{"formula": "BaBeCaN2", "sg": "#63", "xc": "HSE06", "remark": "doubtful: the cell and its end members may not have kept one structure", "enthalpy of mixing ΔH_mix from the I4/mmm end members Ba2BeN2 and Ca2BeN2 [meV per atom]": 80.92}
{"formula": "B6HfZr2", "sg": "#191", "xc": "r²SCAN", "basal-plane ρ_e-ph at 300 K [μΩ cm]": 4.906, "c-axis ρ_e-ph at 300 K [μΩ cm]": 5.914, "electron-phonon interaction constant lambda": 0.130, "electron mean free path (EMFP) at 300 K [nm]": 45.72}
{"formula": "Fe2O5Sr3", "sg": "#71", "case": "at a pressure of 4 GPa", "measured": "Fe2O5Sr3 (Immm): ordered moment 2.76 μB (for Fe, at 1.4 K, by neutron diffraction, on a powder)", "xc": "HSE06", "maximum local spin moment [Bohr magnetons]": 3.540}
{"formula": "Ag3La4Pd", "sg": "#123", "xc": "HSE06", "remark": "doubtful: it includes the strain energy of another functional's geometry", "formation enthalpy [eV per atom]": -0.42}
{"formula": "In2N5Sc2Y", "sg": "#166", "xc": "r²SCAN", "hole conductivity effective mass (directional harmonic mean) [m₀]": 0.435}
{"formula": "CdZn3SeTe2S", "sg": "Pm", "xc": "PET-MAD-S 1.6 (machine-learned potential)", "average volume per atom [Å^3/atom]": 26.2}
{"formula": "Ba4ClI4Sb", "sg": "#71", "xc": "HSE06", "formation enthalpy [eV per atom]": -1.99}
{"formula": "AgLa2Ni", "sg": "#160", "xc": "r²SCAN+rVV10", "formation enthalpy [eV per atom]": -0.13}